With PBE0+SOC, we obtain for monoclinic In7NP6 (space group #8) a theoretical largest spacing between adjacent energy levels near the Fermi level of 1.118 eV and a theoretical energy gap between occupied and unoccupied states of 1.118 eV.
Calculations on tetragonal CaNi2Cu4 (space group #139) with N12 yield a DOS near EF (about ±0.2 eV) of 0.490 states/eV per atom.
With HSE06+D3(BJ), we obtain for a Pb_Sn center in trigonal HfZr2SnSe8 (space group #164) (1 in 4) a theoretical largest spacing between adjacent energy levels near the Fermi level of 0.394 eV and a theoretical energy gap between occupied and unoccupied states of 0.394 eV.
Calculations on a neutral In vacancy (site 2 of 2) in Pd12In3Sb (space group P4/mmm) (32-atom cell) with OFR2 yield a DOS near EF (about ±0.4 eV) of 0.751 states/eV per atom.
With HSE, we obtain for InAl4P4As (space group R3m) a theoretical minimum direct band gap of 2.804 eV.
Calculations on a Zn_Co center in monoclinic LaRh2CoB (space group #10) (1 in 6) with GGA-PBEsol yield an a-axis lattice constant of 4.076 Å, a lattice parameter b of 4.218 Å, a unit-cell parameter c of 4.219 Å, a mean distance between the dopant and its 2 nearest neighbours of 2.232 Å and a lattice volume change on a per-atom basis of 0.889 %.
Calculations on a (010) film of Ru2Si (about 8 Å thick, with Co for the outermost Ru) with GGA-PBEsol yield a magnetization M of 0.3 Bohr magnetons per atom.
Calculations on Ca4MgAg (space group P4/mmm) with optB88-vdW yield a DOS near EF (about ±0.4 eV) of 0.920 states/eV per atom.
With optPBE-vdW, we obtain for hexagonal aluminum diboride (AlB2) (space group #191) a DOS near EF (about ±0.4 eV) of 0.126 states/eV per atom.
With GGA-PBEsol, we obtain for a neutral Te_Se center in triclinic K2Sb2SeTe3 (space group #1) (32-atom cell) a largest displacement of a host atom of 0.434 Å.
Calculations on a sheet of monoclinic Hf2TiS5Se (space group #8) (3 layers) with rVV10 yield an energy of cleavage of 0.4 J/m2.
With r²SCAN, we obtain for Fe4RuSi7 (space group I4/mmm) (middle pair) a shortest Ru–Ru distance of 3.295 Å.
With rev-vdW-DF2, we obtain for the (110) surface of VRuCoGa (space group P4mm) (6.3 Å film) a DOS near EF (about ±0.2 eV) of 0.740 states/eV per atom and a maximum local spin moment of 0.000 μB.
With DFT-LDA, we obtain for tetragonal ZrPd6Bi (space group #123) a DOS near EF (about ±0.4 eV) of 0.437 states/eV per atom.
Calculations on a Pb_Sb center in cubic ZrRuSb (space group #216) (1 in 8) with r2SCAN+SOC yield a DOS near EF (about ±0.4 eV) of 1.058 states/eV per atom.
With MS1, we obtain for a neutral V_Mn center (site 2 of 2) in tetragonal Na2MnSiSe4 (space group #81) (32-atom cell) a cell spin magnetic moment of 4.999 μB and a maximum local spin moment of 4.429 μB.
Calculations on the (100) surface of NaCuZrTe3 (space group Pnma) (22.1 Å film) with HISS yield an electron affinity of 3.4 eV.
In the lab, undoped Li2O (Fm-3m) shows a band gap of 8.0 eV. With HSE, we obtain for a P_O center in tetragonal lithia (Li2O) (space group #136) (1 in 8) a theoretical largest spacing between adjacent energy levels near the Fermi level of 1.059 eV, a theoretical energy gap between occupied and unoccupied states of 0.919 eV, a cell spin magnetic moment of 1 μB and a maximum local spin moment of 0.438 μB.
In the lab, SbAsS3 (amorphous) shows an optical gap of 1.87 eV (film, 298 K, indirect allowed Tauc fit, after 532 nm laser illumination, optical transmission). Calculations on SbAsS3 (space group Pnma) with HSE06+D3(BJ) yield a theoretical largest spacing between adjacent energy levels near the Fermi level of 1.659 eV and a theoretical energy gap between occupied and unoccupied states of 1.659 eV.
Calculations on monoclinic W3As5Br (space group #8) (far pair) with GGA-PBEsol yield a DOS near EF (about ±0.4 eV) of 0.542 states/eV per atom and an energy change ΔE on forming the pair from isolated defects of -0.321 eV.
With r2SCAN+D3(BJ), we obtain for W2S3Se (space group P21/m) an enthalpy of formation of -0.9 eV atom⁻¹.
Calculations on a Cd_Ga center in tetragonal NaGaGeO4 (space group #82) (1 in 5) with GGA-PBEsol yield a cell spin magnetic moment of 1 μB and a maximum local spin moment of 0.177 μB.
With r²SCAN, we obtain for the (001) surface of K2NbCl2Br4 (space group C2/m) (17.7 Å film) an average nearest-neighbour interatomic distance of 2.675 Å, a slab thickness d between the centres of the outermost atoms of 15.27 Å and a shortest nearest-neighbor distance of 2.361 Å.
With HSE, we obtain for a Pd_Pt center in orthorhombic Ca2PtAu (space group #38) (1 in 6) an energy of substitution of 0.3 eV.
With MS-PBEl, we obtain for monoclinic ordered MoSe0.5Te1.5 (space group #10) a hole effective mass (harmonic mean over directions) of 2.515 m₀.
Calculations on an O_Cl center in hexagonal Hg3AsS4Cl (space group #186) (1 in 4) with DFT-LDA yield a cell spin magnetic moment of 1 μB and a maximum local spin moment of 0.244 μB.
With HSE12s, we obtain for the (110) surface of V3P (space group I-4) (13.1 Å film) an electron work function of 3.8 eV.
With r²SCAN, we obtain for orthorhombic CdSnBiSb (space group #24) an enthalpy of formation of 0.0 eV atom⁻¹.
With GGA-PBEsol, we obtain for a neutral Tl vacancy (site 1 of 2) in Tl6SI4 (space group P4/mnc) (44-atom cell) (remark: doubtful) a cell spin magnetic moment of 0.499 μB and a maximum local spin moment of 0.101 μB.
With GGA-PBEsol, we obtain for the (11-20) facet of hexagonal Ti4SnN2O (space group #187) (6.1 Å film) a surface formation energy of 2.1 J/m2.
Experimentally, CuAlCl4 (P-42c) has an optical gap of 4.39 eV (powder, diffuse reflectance). Calculations on orthorhombic copper(I) tetrachloroaluminate (CuAlCl4) (space group #33) with r²SCAN yield a theoretical largest spacing between adjacent energy levels near the Fermi level of 3.152 eV and a theoretical energy gap between occupied and unoccupied states of 3.152 eV.
With GGA-PBEsol, we obtain for a neutral P vacancy (site 3 of 4) in InGa6P7 (space group Imm2) (28-atom cell, from the pure elements) an E_f of 2.7 eV.